PET-MAD-S 1.6 (machine-learned potential) gives PbSiO4 (I-4, No. 82) a lowest optical phonon at the zone centre (negative if imaginary) of 119.4 cm⁻¹.
DFT-PBE gives MnCo3 (Pm-3m) (remark: doubtful) a volume of 10 Å³ per atom.
PBE+D3(BJ) predicts that W2MoVS8 (Pmm2) (-1% biaxial strain in the (010) plane) has a volume of 17 Å³ per atom.
DFT-PBE predicts that Cd3STe2 (P3m1) has an elastic constant C44 of 11.63 GPa, a Poisson's ratio (Hill average) of 0.342, a longitudinal speed of sound in a polycrystal of 3.289 km/s, a transverse speed of sound in a polycrystal of 1.611 km/s and an elastic Debye temperature of 167.6 K.
DFT-r2SCAN predicts that AlW2Ti2C3 (P3m1, No. 156) (+1.5% biaxial strain in the (0001) plane, other dimensions held) has a density of states within about 0.4 eV of the Fermi level of 0.289 states/eV per atom, an energy relative to the unstrained cell of 9.290 meV/atom and a mean in-plane stress, positive in tension of 8.183 GPa.
DFT-PBE gives AlIn3P3As (Pmmm, No. 47) a density of states within about 0.2 eV of the Fermi level of 0.528 states/eV per atom.
GW (G0W0 from LDA) predicts that tetragonal BiOBr (P4/nmm) has a theoretical band gap of 3.2 eV. Experimentally, it has a band gap of 2.75 eV (indirect).
DFT-PBE gives GaInTe2 (I4/mcm, No. 140) (at 4 GPa, started as I4/mcm) a volume of 28 Å³ per atom.
PET-MAD-S 1.6 (machine-learned potential) gives rutile SnO2 (at 4.5 GPa) a volume of 12 Å³ per atom. Measurements on SnO2 (P42/mnm) at ambient pressure find a volume of 11.91 Å³/atom (diffraction).
DFT-r2SCAN predicts that NbTaN2 (Ama2, No. 40) (remark: doubtful: it includes the strain energy of another functional's geometry) has an energy relative to the P-6m2 order with 25% unlike pairs of 0.460 meV/atom.
DFT-PBE predicts that Pb3Ti3S2O2 (C2, No. 5) has a density of states within about 0.2 eV of the Fermi level of 0.565 states/eV per atom, a spin polarisation near the Fermi level of 0.71 % and a largest spin moment on one atom of 0.588 μB.
MACE-MPA-0 (machine-learned potential) gives Zn5MgSe6 (R3, No. 146) a bulk modulus of 54 GPa.
PET-OMat-S (machine-learned potential) predicts that Sn2CuAu (P-31m, No. 162) (-1.2% uniaxial strain along [1-100]) has an energy relative to the unstrained cell of 0.828 meV/atom and a uniaxial stress, positive in tension of -0.954 GPa.
CHGNet 0.3.0 (machine-learned potential) predicts that AlGa3O6 (Cm, No. 8) has a volume of 11 Å³ per atom.
DFT-PBEsol gives MoTiHfN3 (P3m1, No. 156) an energy of formation of -1.4 eV per atom.
MACE-MPA-0 (machine-learned potential) predicts that PdPtGe2 (P4mm) (remark: without LO-TO splitting) has a top optical phonon of 204 cm⁻¹.
PBE+D3(BJ) predicts that VSSe (P-6m2) (+1% biaxial strain in the (0001) plane) has a volume of 18 Å³ per atom.
DFT-PBEsol gives Al7As6Sb (R3m, No. 160) a hole mass (harmonic mean over directions) of 0.284 m_e.
DFT-PBE predicts that VSr2Si3 (Fddd, No. 70) has a volume of 25 Å³ per atom.
DFT-PBEsol predicts that SnZn2O4 (Pbam, No. 55) (+0.5% biaxial strain in the (001) plane) has a theoretical smallest direct gap of 1.196 eV.
SevenNet-l3i5 (machine-learned potential) predicts that Cu2GaAlO4 (P-3m1) (+2.4% biaxial strain in the (0001) plane, other dimensions held) has an energy relative to the unstrained cell of 11.78 meV/atom and a mean in-plane stress, positive in tension of 6.945 GPa.
DFT (LDA) predicts that Ti3MoSi3Ge (Pm) has a density of states within about 0.2 eV of the Fermi level of 0.601 states/eV per atom.
DFT-PBEsol predicts that Zn3S2Se (P3m1) has a static permittivity of 9.
DFT (LDA) gives Ti3TaSi2Ge2 (Pmmm, No. 47) (remark: doubtful: it includes the strain energy of another functional's geometry) an energy of formation of -0.5 eV per atom.
DFT (LDA) predicts that rock-salt HfN has a density of states within about 0.2 eV of the Fermi level of 0.295 states/eV per atom, a mean Fermi velocity of 11.15 10⁵ m/s, a shear modulus (Hill average) of 177.5 GPa, a Young's modulus (Hill average) of 446.8 GPa, an elastic constant C11 of 689.7 GPa and an elastic constant C12 of 118.4 GPa. In experiments on it, the shear modulus is 202 GPa (cubic), the Young's modulus is 530 GPa (fcc), the C11 is 679 GPa (295 K, neutron scattering) and the C12 is 119 GPa (rock salt).
DFT (LDA) gives Al2PAs (R3m, No. 160) an elastic constant C13 of 43.76 GPa, an elastic constant C33 of 158.8 GPa and an elastic constant C44 of 38.61 GPa.
DFT-r2SCAN predicts that rock-salt CdS (Fm-3m, No. 225) (+4.5% biaxial strain in the (001) plane, other dimensions held) (remark: without LO-TO splitting) has a top optical phonon of 145 cm⁻¹. Experiment gives CdS (F-43m) a highest zone-centre phonon of 246 cm⁻¹ (film, 4.1 nm, 100 K, in situ resonant Raman).
DFT-PBEsol predicts that FeAuGa2 (P4/mmm) has a bulk modulus of 150 GPa.
DFT (LDA) gives MgCdSSe (P3m1, No. 156) (+1% uniaxial strain along [1-100]) a hole mass (harmonic mean over directions) of 0.380 m_e, an energy relative to the unstrained cell of 0.350 meV/atom and a uniaxial stress, positive in tension of 0.460 GPa.
DFT (LDA) predicts that Pd4BC (I422) (on the lattice of Ni4BC) has a density of states within about 0.2 eV of the Fermi level of 0.293 states/eV per atom.
DFT-PBEsol gives 3R-InAgO2 a shear modulus (Hill average) of 31.65 GPa, a Young's modulus (Hill average) of 87.49 GPa, an elastic constant C11 of 170.5 GPa, an elastic constant C12 of 73.06 GPa and an elastic constant C13 of 90.65 GPa.
r2SCAN+D3(BJ) predicts that GeC (P3m1, No. 156) (-4.5% biaxial strain in the (0001) plane) has a hole mass (harmonic mean over directions) of 0.471 m_e, an energy relative to the unstrained cell of 86.26 meV/atom and a mean in-plane stress, positive in tension of -28.39 GPa.